Computed values

Within DFT (r2SCAN), the (211) surface of CaNi4As2 in P42/mnm (no spin) is found to have a vacuum work function of 4.03 eV.

rhombohedral Mn5Al8 was studied in DFT (r2SCAN), where its shear modulus equals 62 GPa and its elastic modulus equals 150 GPa.

Within G0W0 with the Bethe-Salpeter equation (from r²SCAN), wolframite-type MgWO4 in P2/c is found to have a theoretical optical energy gap from BSE on top of G0W0 of 4.30 eV, a lowest zero-momentum exciton energy EX (G0W0/BSE) of 4.34 eV and a theoretical Eb of the optical-gap exciton of 1.08 eV. In the lab, MgWO4 (P2/c) shows a band gap of 4.95 eV (77 K, excitation threshold of thermally stimulated luminescence).

tetragonal CrO(PO4) in No. 85 was studied in r²SCAN+U+rVV10, where its bulk modulus K equals 55 GPa.

The (121) surface of CaPrNi2O6 in P21/m was studied in DFT (r2SCAN), where its vacuum work function equals 6.07 eV.

Within r²SCAN+U, rhombohedral Li4Fe3AlO8 in No. 166 is found to have a shear modulus of 86 GPa and an elastic modulus of 213 GPa.

Within DFT (r2SCAN), tetragonal Zr8Bi in No. 139 is found to have a formation energy from the elements of -0.10 eV atom⁻¹.

Within DFT (r2SCAN), Zr4MnCu in I422 is found to have a net spin moment of 0.00 μ_B/atom.